DFT results

Sc6TeSe3 (P21/m), (10-2) surface by r2SCAN → workfunction 3.51 eV
CuPt-ordered GaAlAs2 (R3m) by HSE06 with spin-orbit coupling → E_g,dir − E_g (HSE06+SOC) 0.00 eV, SOC-induced band gap narrowing (HSE06) 0.11 eV
Lu2Te4O11 (C2/c, no. 15), (001) slab by HSE06, as a correction to r²SCAN → HSE06 electron affinity 1.42 eV, ionization energy I from DFT-HSE06 6.13 eV
Ag5In2 (Cccm, no. 66), (001) slab by r2SCAN → surface formation energy 0.82 J/m²
Cd2ZnSe3 (Imm2) by r²SCAN+rVV10 → ΔH_f -0.75 eV per atom
NaAu6Ga4 (P-6m2, no. 187), point defect V_Ga (q = 0), Ga-rich by r2SCAN → formation enthalpy 0.46 eV
alpha-Sn (Fd-3m, no. 227) by r²SCAN+rVV10 (remark: with most of the surface rearranged) → elongation of the Wulff polyhedron 1, flatness of the crystal's equilibrium form 1, mean surface energy of the equilibrium morphology 0.784 J/m², formation energy ΔE_f for a 5 nm crystallite 0.209 eV per atom, equilibrium crystal shape (ECS) sphericity Ψ 0.98; vs experimental value: Sn (I41/amd): mean surface energy 0.68 J/m² (at the melting point)
MgHgSn2As4 (I-4), (123) surface by r²SCAN+rVV10 → surface formation energy 0.71 J/m²
Ba8Bi4O17 (Cm, no. 8), (11-1) slab by r²SCAN+rVV10 (remark: perhaps lowered by a distortion) → surface formation energy 0.85 J/m²
TiSnO4 (P-421m) by derived from HSE06, and from the study of self-trapping (r²SCAN, with the carrier's self-interaction removed), with any spin-orbit correction → calculated band gap (including any spin-orbit correction) minus the self-trapped electron level depth 2.60 eV
sulvanite Cu3NbSe4 by HSE06 → calculated energy band gap 2.20 eV; vs experimental value: band gap 2.17 eV (powder, diffuse reflectance edge)
CdAl4As4S (R3m, no. 160), (11-20) slab by r²SCAN+rVV10 → surface formation energy 0.88 J/m²
ScFeAl (Amm2, no. 38), (011) slab by r2SCAN (remark: on the Sc2Al side of (011), C next to Al and Sc, H to Fe and Sc) → CH4 dissociated-state energy with the fragments next to each other (r2SCAN meta-GGA) -0.67 eV
Sr8Hf7ZrN16 (C2/m, no. 12) by r²SCANh → atomic volume 14.3 Å^3/atom
BaZnOS (Cmcm, no. 63) by r2SCAN → atomic volume 19.6 Å^3/atom; vs experimental value: volume 19.47 Å³/atom (240 K, diffraction)
K2Ag2GeSe4 (Fddd, no. 70), point defect V_Ag (q = 0), Ag-rich by r2SCAN → formation enthalpy 1.02 eV